Task: estimate the PET-OMat-S (machine-learned potential) result for IrLu (P6_3/mmc).
Answer: elastic constant C44 43.79 GPa, Poisson's ratio (Hill average) 0.341, longitudinal speed of sound in a polycrystal 3.558 km/s, transverse speed of sound in a polycrystal 1.748 km/s and elastic Debye temperature 208.8 K
Experimentally, IrLu (cubic, CsCl type, Pm-3m) has a Debye temperature of 254.7 K (calorimetric, relaxation calorimetry).